Simulation summary

Compound, Symmetry, Case, observed, Method, Remark, Result
CuAgSb₂S₄, "Pmn2₁, No. 31", -, -, PBEsol, -, formation energy -0.2 eV/atom
copper zirconium antimonide CuZr₂Sb₃, "P4̄m2, No. 115", +2% isotropic strain within the (001) plane, unstrained CuZr2Sb3 (P-4m2): a = 3.94 Å (powder X-ray diffraction), PBEsol, -, lattice constant a 3.956 Å; unit-cell parameter c 8.406 Å; theoretical density 7.715 g/cm3; average distance from each atom to its closest neighbor 2.899 Å; shortest bond length from Zr to its first coordination sphere 2.950 Å; first-shell Zr bond distance (max.) 3.054 Å
VS₂H, "R3m, No. 160", -, -, r2SCAN, -, electron band mass 0.96 m_e
indium bismuth telluride In₂BiTe, "P4/mmm, No. 123", -, -, PBEsol, -, calculated band gap E_g 0.0 eV
tellurium trioxide, "P4̄2₁c, No. 114", -, TeO3 (R-3c): volume 11.27 Å³/atom (diffraction), rev-vdW-DF2, -, volume 12 Å3/atom
CuAgSbO₃, "Pc, No. 7", pressure: 10 GPa, -, r2SCAN50+SOC, -, calculated band gap E_g 5.6 eV
In₄Ga₂Se₅S, "P3m1, No. 156", -, -, PET-MAD-S 1.6+D3(BJ) (machine-learned potential), -, min. optical phonon freq. at Γ (imag. as negative) 15.64 1/cm
palladium silicide PdSi₂, "Pnnm, No. 58", -, -, HSE06, doubtful: it includes the strain energy of another functional's geometry, energy relative to the C2/m phase -53.54 meV/atom
In₄NP₂As, "Pm, No. 6", "(100) plane strained biaxially by -3%, remaining dimensions unchanged", -, PBEsol, -, total energy per atom referenced to zero strain 24.39 meV/atom; mean in-plane stress (negative in compression) -5.873 GPa
Cs2MgZnAg2S4, C222, -, -, mBJ, -, lowest photon energy hν with α ≥ 10 μm⁻¹ 4.128 eV; reflectance at 589 nm 12.37 %; refractive index at 589 nm 2.085; optical constant k at λ = 589 nm 0.000; refractive index at 193 nm 1.872; optical constant k at λ = 193 nm 1.252
P, Pa-3, at 4.5 GPa, "P (black phosphorus, Cmce) at ambient pressure: band gap 0.3 eV (bulk)", PBEsol+D3(BJ), -, calculated band gap E_g 0.0 eV
YScTi₂V₂Ir₄, "C222, No. 21", "(001) plane strained biaxially by -4.5%, remaining dimensions unchanged", -, r2SCAN, -, average distance from each atom to its closest neighbor 2.533 Å; shortest bond length from V to its first coordination sphere 2.394 Å; first-shell V bond distance (max.) 2.406 Å
cadmium mercury zinc sulfide CdHgZn₂S₄, "I4̄2m, No. 121", -, -, PBEsol, -, hole effective mass (harmonic mean over directions) 0.253 m_e
FeCSi, "C2/m, No. 12", FM spin arrangement, -, PBEsol, -, volume 9 Å3/atom
samarium nickel silicide SmNiSi, "I4₁md, No. 109", -, -, r2SCAN, -, total magnetic moment per atom 1.8 Bohr magnetons per atom
KRbNaHoF₆, "P4/nmm, No. 129", -, -, r2SCAN, -, total magnetic moment per atom 0.4 Bohr magnetons per atom